Calculated properties

rhombohedral Bi2Te3 (#166), 2D sheet, thickness 1 layer / HSE06@PBE / ionisation energy: 5.6 eV; vs experiment: Bi2Te3 (R-3m): ionisation energy 5.3 eV (photoemission threshold)
rhombohedral ordered GaP0.8As0.2(11-20) (#160), t_film = 7.9 Å / DFT (PBE) / ionisation energy: 5.3 eV
orthorhombic GeSi5(1 0 0) (#44), 3.9 Å slab, dangling bonds saturated with H / DFT (PBEsol) / ionisation energy: 5.0 eV
orthorhombic GeSe, 2D sheet, thickness 1 layer / DFT (PBEsol) / ionisation energy: 4.6 eV; vs experiment: GeSe (orthorhombic (GeS-type, Pnma)): ionisation energy 5.47 eV (photoemission)
trigonal ScInGaN3(11-20) (#156), t_film = 9.5 Å / DFT (PBEsol) / ionisation energy: 4.5 eV
monoclinic As2Se3 (#12), 2D sheet, 2 layers thick / rev-vdW-DF2 / ionisation energy: 5.3 eV
cubic Li2O(1 1 1) (#225), t_film = 10.5 Å / MS2 / ionisation energy: 3.9 eV
orthorhombic HgGeSe2(1 0 0) (#31), t_film = 9.8 Å / PW91 / ionisation energy: 5.3 eV
orthorhombic Cd3SSe2(0 1 0) (#44), t_film = 19.1 Å / DFT (PBEsol) / ionisation energy: 5.8 eV
monoclinic TlGa3Ge4Te4 (#8), 2D sheet, thickness 1 layer / revPBE+D3(BJ) (remark: doubtful) / ionisation energy: 4.7 eV
orthorhombic Al3PN2(1 1 0) (#36), t_film = 5.0 Å / PBE0@PBE / ionisation energy: 6.8 eV
BiSb3Te6 (Cm), sheet, 1 layer / PBE+D3(BJ) / ionisation energy: 5.0 eV
rutile SnO2 (P42/mnm), (100) surface, 4.8 Å film / DFT (PBEsol) / ionisation energy: 8.1 eV; vs experiment: SnO2 (rutile, P42/mnm): ionisation energy 8.5 eV
hexagonal diamond Sn(0001), 15.1 Å slab, dangling bonds saturated with H / r2SCAN meta-GGA / ionisation energy: 4.5 eV
Bi4S3Te3 (Cm), (010) surface, 6.3 Å film / RPBE+D3 (remark: doubtful: the cell's symmetry or starting geometry may have kept it from a lower structure) / ionisation energy: 4.8 eV
β-TaNO(0 1 0) (#14), t_film = 7.6 Å / HSE06@PBE / ionisation energy: 4.1 eV
InGaN2 (Cm), (010) surface, 8.4 Å film / vdW-DF2 / ionisation energy: 5.7 eV
rhombohedral Al2O3(11-20) (#160), t_film = 7.5 Å / r2SCAN meta-GGA / ionisation energy: 7.0 eV
trigonal InBPAs(11-20) (#156), t_film = 3.7 Å / r2SCAN meta-GGA / ionisation energy: 5.6 eV
monoclinic SnSi2N4(0 1 0) (#11), t_film = 7.6 Å / r2SCAN meta-GGA / ionisation energy: 5.8 eV
ScBiSb2Te6, neutral missing tellurium atom (site 2 of 6) in a sheet, 20 atoms per supercell / r2SCAN meta-GGA (remark: doubtful) / ionisation energy: 5.0 eV
tetragonal Mg2CdZnO4(1 1 0) (#99), t_film = 11.0 Å / DFT (PBE) / ionisation energy: 4.5 eV
Sc4AlN5 (I4/m), (110) surface, 14.7 Å film / DFT (PBEsol) / ionisation energy: 3.5 eV
orthorhombic PbO, 2D sheet, 2 layers thick / revPBE+D3(BJ) / ionisation energy: 4.6 eV
trigonal HfSSe (#164), 2D sheet, thickness 1 layer / DFT (PBEsol) (remark: doubtful) / ionisation energy: 6.0 eV
stishovite (SiO2) (#136), (1 1 0) surface, t_film = 8.9 Å / HSE06@PBE / ionisation energy: 9.1 eV; vs experiment: SiO2 (amorphous): ionisation energy 9.4 eV
trigonal ordered ZnS0.75Se0.25(11-20) (#156), t_film = 3.8 Å / DFT (PBEsol) / ionisation energy: 6.2 eV
cubic K2PtBr6(1 1 1) (#225), t_film = 12.2 Å / r2SCAN meta-GGA / ionisation energy: 6.5 eV
rhombohedral Al2AsBi(11-20) (#160), t_film = 4.2 Å / PBE+D3 / ionisation energy: 4.9 eV
matlockite-type BiOI, 2D sheet, thickness 1 layer / PBE+D3 / ionisation energy: 6.3 eV
argutite (GeO2), (1 1 0) surface, t_film = 12.7 Å / DFT (PBE) / ionisation energy: 7.9 eV
CdS (P63/mmc), (11-20) surface, 15.3 Å film / r2SCAN+D3(BJ) / ionisation energy: 6.3 eV; vs experiment: CdS (P63mc): ionisation energy 7.26 eV (photoemission)